First-principles data

Q: What does rVV10 give for GaAsP2Se6 (R3, No. 146)?
A: The formation energy per atom is -0.09 eV atom⁻¹.

Q: What does GGA-PBEsol give for the (100) face of rutile SnO2 (9.5 Å film)?
A: The surface energy σ is 1.28 J m⁻².

Task: estimate the LDA result for tetragonal AgGaS2.
Answer: cell length a 5.592 Å and c lattice constant 10.50 Å
Experimentally, it has a = 5.755 Å.

Task: estimate the r²SCAN result for the (100) face of MgCd2Zn3O6 (C2, No. 5) (15.2 Å film).
Answer: ionization potential 5.90 eV

Task: estimate the PET-OMAD-S+D3(BJ) (machine-learned potential) result for a sheet of HfSSe (P3m1) (1 layer).
Answer: energy of cleavage 0.67 J m⁻²

Q: What does MACE-MPA-0+D3(BJ) (machine-learned potential) give for In2TeSe (Pmn2_1, No. 31)?
A: The bulk modulus K is 24 GPa.

Task: estimate the HSE result for a sheet of SnSb2Te4 (R-3m) (2 layers).
Answer: theoretical bandgap 0.54 eV

Q: What does GGA-PBEsol give for the (100) face of Co3Cu (I4/mmm, No. 139) (5.2 Å film)?
A: The DOS within ~0.2 eV of EF is 1.390 states/eV per atom, the spin polarisation in the vicinity of the Fermi level is -75.46 % and the maximum local spin moment is 1.792 μB.

Task: estimate the r2SCAN+rVV10 result for a neutral Se-on-Sb antisite (site 1 of 2) in GeSb2Se4 (R3m, No. 160) (28-atom cell).
Answer: theoretical maximum bandgap in the neighbourhood of the Fermi energy 0.357 eV and theoretical ε(lowest unoccupied) − ε(highest occupied) 0.000 eV

Q: What does GFN1-xTB (tight binding) give for Ga2Al2PAs3 (Amm2, No. 38)?
A: The V/N is 22.5 Å³ per atom.

Q: What does HSE06@PBE give for the (11-20) face of InGaS3 (R3c, No. 161) (9.5 Å film)?
A: The theoretical lowest direct band-gap energy E_dir is 1.917 eV.
As measured, bulk InGaS3 (P61) has a band gap of 2.73 eV (imaging spectroscopic ellipsometry).

Q: What does GGA-PBE give for the (001) face of wolframite-type ScNbO4 (10.1 Å film)?
A: The theoretical bandgap is 3.08 eV.
In the lab, bulk ScNbO4 (monoclinic wolframite-type, P2/c) shows a band gap of 4.8 eV (powder, UV-vis diffuse reflectance).

Task: estimate the PBEsol+D3(BJ)-ATM result for In2Ga2SbP3 (Cmm2, No. 35).
Answer: longitudinal acoustic velocity (polycrystalline average) 4.788 km/s, polycrystalline transverse sound velocity 2.604 km/s and Debye temperature ΘD from the average sound velocity 299.7 K

Task: estimate the PBE0 result for PbCdHgSeTe2 (Cm, No. 8) (remark: doubtful: it includes the strain energy of another functional's geometry).
Answer: enthalpy of mixing ΔH_mix from the Cm end members PbCd2SeTe2 and PbHg2SeTe2 2.790 meV per atom

Q: What does LDA give for a neutral Se-on-S antisite in InGaSSe (P-6m2) (32-atom cell, from the pure elements) (remark: doubtful: it includes the strain energy of another functional's geometry)?
A: The defect formation enthalpy ΔHf is 0.16 eV.

Task: estimate the GGA-PBEsol result for hcp Mg (P63/mmc).
Answer: DOS within ~0.2 eV of EF 0.427 states/eV per atom